formula & space group & system & theory & result & expt. \\
\hline
Cd$_{15}$Zn$_{16}$HfSiTe$_{31}$ & Cm & - & DFT-r2SCAN & volume 31.8 Å³/atom & - \\
Pd2V5Mo2N6 & P3m1 & (0001) surface & the study of adsorption in HSE06 (starting from r2SCAN+rVV10's structures) & adsorption energy of H by HSE06 -0.45 eV & - \\
NiSO$_4$ & Cmcm & - & DFT-r2SCAN & volume 10.6 Å³/atom & volume = 10.68 Å³/atom (diffraction) \\
Pd$_2$CuGa & I4/mmm & (101)-oriented surface & DFT-r2SCAN & surface energy 1.66 J/m2 & - \\